First-principles data

crystal, space group, case, method, remark, result, experiment
cubic Mn₂CoZn, "Pm3̄m, no. 221", -, r2SCAN, -, calculated electronic band gap 0.0 eV, -
orthorhombic MnAlB, "Cmcm, no. 63", -, r2SCAN, -, mean atomic volume 10 A^3/atom, -
ZnTiN2, P3m1, (11-22) surface, r2SCAN, -, surface formation energy 1.7 J/m², -
hexagonal CaAuBi, "P6₃/mmc, no. 194", -, r2SCAN+rVV10, -, magnetic moment 0.0 Bohr magnetons per atom, -
monoclinic SrNbVO₆, "P2₁/c, no. 14", -, r2SCAN, -, formation enthalpy -3.0 eV per atom, -
hexagonal TlAgCd₂Te₃, "P6₃/mmc, no. 194", (101̄0)-oriented surface, r2SCAN+rVV10, -, surface formation energy 0.3 J/m², -
Fe6WO12, R-3, (0001) surface, r2SCAN, -, VBM depth below vacuum 6.5 eV, -
monoclinic VSI, "P2₁/m, no. 11", -, r2SCAN+rVV10, -, density 4.54 g/cm3; energy above the lowest-energy combination of other phases 32 meV atom⁻¹; crystal binding energy relative to isolated atoms 4.13 eV per atom, -
hexagonal HfZr₄C₄, "P6₃/mmc, no. 194", -, r2SCAN, -, magnetic moment 0.0 Bohr magnetons per atom, -
Cu2Ru2O5, C2, -, r2SCAN, -, largest atom-resolved magnetic moment 0.81 μ_B; saturation magnetic polarisation J_s 0.01 T; abs(P(E_F)) 18 %; energy by which FM order is favored over the best competing order -46 meV per magnetic atom, -
CuSi2N3, Imm2, -, r2SCAN, -, formation enthalpy -0.8 eV per atom, -
orthorhombic MnFe₂Se₄, "Pban, no. 50", -, r2SCAN+rVV10, -, density 4.67 g/cm3; crystal binding energy relative to isolated atoms 3.94 eV per atom, -
monoclinic BaPdSc₂O₆, "P2₁/c, no. 14", -, r2SCAN, -, density 5.19 g/cm3; energy above the lowest-energy combination of other phases 72 meV atom⁻¹; crystal binding energy relative to isolated atoms 5.81 eV per atom, -
tetragonal Ti₂CrAl₅, "P4/mmm, no. 123", -, PBEsol, -, compression modulus 128 GPa, -
triclinic Cu₂HgBe₂O₆, "P1, no. 1", -, r2SCAN+rVV10, -, mean atomic volume 10 A^3/atom, -
β-TeO2, Pbca, -, r2SCAN+D4, -, frequency shift per unit pressure of the highest Gamma-point phonon 0.84 cm⁻¹ per GPa; Grüneisen parameter γ of the highest Γ-point mode 0.04; dω/dP of the highest Raman-active mode -0.78 cm⁻¹ per GPa; smallest zone-centre mode Grüneisen parameter γ_i (ω > 50 cm⁻¹) -0.34; bulk modulus under hydrostatic pressure 32 GPa; maximum phonon frequency ω_max at the Gamma point (no NAC) 758 cm-1, "TeO2 (P41212): highest zone-centre phonon = 786 cm⁻¹ (at 85 K, by Raman scattering, on a single crystal)"
hexagonal barium carbonate, "P6̄c2, no. 188", (101̄3)-oriented surface, r2SCAN, -, surface formation energy 0.2 J/m², -
AlPO4, Fmmm, -, r2SCAN, -, calculated min. direct gap 2.65 eV, -
tetragonal Li₂Ba₂Mn₆P₄OSe₂, "I4/mmm, no. 139", -, HSE06, -, calculated min. direct gap 1.26 eV, -
trigonal FeAlSb, "P3m1, no. 156", -, r2SCAN+rVV10, the magnetic order is undecided, magnetic moment 0.8 Bohr magnetons per atom, -
orthorhombic Cs₂RbI₂, "Cmcm, no. 63", -, rev-vdW-DF2, -, density 3.70 g/cm3; density of states at the Fermi level 0.285 per eV per atom, -
La3Ag3Al2, P21/m, -, r2SCAN, -, formation enthalpy -0.4 eV per atom, -
BaCd2(AsO4)2, R-3, -, r2SCAN, -, mean atomic volume 14 A^3/atom, -
monoclinic Y₂CrZrO₆, "P2₁/c, no. 14", -, r2SCAN, -, density 5.60 g/cm3; energy above the lowest-energy combination of other phases 165 meV atom⁻¹; crystal binding energy relative to isolated atoms 6.79 eV per atom, -